## Au₂AsPO₈ (P4̄, No. 81)
WC results
mean atomic volume: 13.3 A^3/atom

## scandium tantalate (ScTaO₄) (P2/m, No. 10), two-dimensional crystal, 3 ML
DFT-PBEsol results
electron affinity: 4.61 eV

## Ti₆ZnSn intermetallic (Pm3̄, No. 200), neutral H interstitial, 32 atoms per supercell
DFT-r2SCAN results
electronic density of states near the Fermi level (within about 0.4 eV): 1.238 states/eV per atom

## Mg₃Sc₄Ru intermetallic (P4/mmm, No. 123), (110) slab, 9.1-Å-thick slab
BEEF-vdW results
vacuum work function: 3.67 eV

## cadmium mercury zinc sulfide (Cd₃HgZnS₅) (P1, No. 1), neutral antisite Zn on the Cd sublattice (site 1 of 3), 30-atom host supercell, chemical potentials taken from the elemental phases
optB88-vdW results
remark: doubtful: it includes the strain energy of another functional's geometry
defect formation energy: -0.35 eV

## Sn₃Si₃C₄Ge₂ (Cm, No. 8)
DFT-r2SCAN results
unit-cell edge length a: 6.189 Å
b lattice parameter: 10.70 Å
unit cell dimension c: 6.310 Å

## platinum tantalum telluride (PtTa₂Te₆) (C2/m, No. 12)
optB88-vdW results
remark: doubtful: it includes the strain energy of another functional's geometry
heat of formation: -0.31 eV per atom

## lead mercury fluoride (Pb₂HgF₆) (Immm, No. 71), (110) slab, 10.0-Å-thick slab
DFT-r2SCAN results
surface energy per unit area: 0.24 J m-2

## Ba₂MgBi₂ intermetallic (Cmc2₁, No. 36), (110) slab, 4.8-Å-thick slab
DFT (LDA) results
remark: doubtful: it includes the strain energy of another functional's geometry
surface energy per unit area: 0.68 J m-2

## YPtAu2 (I4/mmm), (100) surface, 6.1 Å film
DFT-r2SCAN results
surface energy per unit area: 1.46 J m-2

## CdI2-type hafnium disulfide, Hf-site Cu, 1/9 substitution
CAM-B3LYP results
remark: doubtful: the moment doesn't fit the electron count, so bands are partly filled on this k-mesh
computed width of the largest electronic gap close to E_F: 1.121 eV
computed HOMO-LUMO gap: 0.000 eV
net magnetic moment of the simulation cell (spin only): 1.5 μB
largest local spin magnetic moment μ_spin: 0.454 μB
observed: undoped HfS2 (1T, CdI2-type, P-3m1): band gap = 1.99 eV (300 K, optical absorption)

## TiAl3 (I4/mmm), Re substituting for Ti (site 1 of 2), 12.5% Re
DFT-PBEsol results
electronic density of states near the Fermi level (within about 0.4 eV): 0.446 states/eV per atom